compound & symmetry & system & method & remark & maximum zone-center phonon frequency (no LO-TO splitting) [cm⁻¹] & observed \\
\hline
orthorhombic magnesium silicon nitride & Pna2$_1$ & ε_[010] = +2.4%, uniaxial & DFT (PBEsol) & without LO-TO splitting & 942 & unstrained MgSiN2 (wurtzite-derived orthorhombic, Pna21): highest zone-centre phonon 1026 cm⁻¹ (powder, Raman) \\
Ga$_2$PdPt & P4/mmm & constrained to the PtNiGa$_2$ lattice & DFT (PBE) & without LO-TO splitting & 209 & - \\
rock-salt aluminum nitride & - & -3% (110) biaxial strain & r2SCAN meta-GGA & without LO-TO splitting & 585 & AlN (F-43m): highest zone-centre phonon 646 cm⁻¹ (film, infrared spectroscopic ellipsometry) \\
B2 nickel monoaluminide & - & - & DFT (PBEsol) & without LO-TO splitting & 303 & - \\
L12 Al$_3$Lu & - & -1% (001) biaxial strain & DFT (PBE) & without LO-TO splitting & 279 & - \\
tetragonal PbTiO3 & P4mm & -3.6% biaxial strain in the (001) plane & DFT (PBEsol) & without LO-TO splitting & 739 & unstrained PbTiO3 (tetragonal, P4mm): highest zone-centre phonon 794 cm⁻¹ (single crystal, A1(LO3) mode, Raman) \\
AsGa$_5$P$_4$ & R3m & - & DFT (PBEsol) & without LO-TO splitting & 379 & - \\
GeSc$_2$Te$_4$ & R$\bar{3}$m & - & rVV10 & without LO-TO splitting & 232 & - \\